First-principles data

1. FeOCl (Pmmn): r2SCANh isotropic shear modulus 21.0 GPa, isotropic Young's modulus 51.7 GPa, isotropic Poisson's ratio 0.231, elastic constant C11 154 GPa, elastic constant C12 53.4 GPa, elastic constant C13 6.4 GPa
2. colquiriite-type LiSrAlF6: revPBE isotropic shear modulus 27.6 GPa, isotropic Young's modulus 70.4 GPa, isotropic Poisson's ratio 0.274, elastic constant C11 87.3 GPa, elastic constant C12 30.5 GPa, elastic constant C13 36.2 GPa [measured: Young's modulus 109 GPa (trigonal, 300 K)]
3. PbCrO4 (P21/c): LAK isotropic shear modulus 18.1 GPa, isotropic Young's modulus 48.6 GPa, isotropic Poisson's ratio 0.341, elastic constant C11 106 GPa, elastic constant C12 31.2 GPa, elastic constant C13 32.2 GPa
4. bertrandite Be4Si2O7(OH)2: rVV10 isotropic shear modulus 74.1 GPa, isotropic Young's modulus 166 GPa, isotropic Poisson's ratio 0.123, elastic constant C11 209 GPa, elastic constant C12 11.2 GPa, elastic constant C13 25.2 GPa
5. alunite (KAl3(SO4)2(OH)6): r2SCAN+rVV10 isotropic shear modulus 57.0 GPa, isotropic Young's modulus 135 GPa, isotropic Poisson's ratio 0.186, elastic constant C11 203 GPa, elastic constant C12 54.1 GPa, elastic constant C13 31.2 GPa
6. delta-MoN (P6_3mc): revPBE+D3 isotropic shear modulus 234 GPa, isotropic Young's modulus 577 GPa, isotropic Poisson's ratio 0.235, elastic constant C11 577 GPa, elastic constant C12 206 GPa, elastic constant C13 237 GPa [measured: shear modulus 190 GPa (ultrasonic sound velocities)]
7. YCu2 (Imma): r2SCAN+rVV10 isotropic shear modulus 19.2 GPa, isotropic Young's modulus 54.0 GPa, isotropic Poisson's ratio 0.402, elastic constant C11 141 GPa, elastic constant C12 67.8 GPa, elastic constant C13 98.8 GPa
8. HfB2O5 (P2_1/c): SCAN isotropic shear modulus 154 GPa, isotropic Young's modulus 383 GPa, isotropic Poisson's ratio 0.246, elastic constant C11 441 GPa, elastic constant C12 153 GPa, elastic constant C13 121 GPa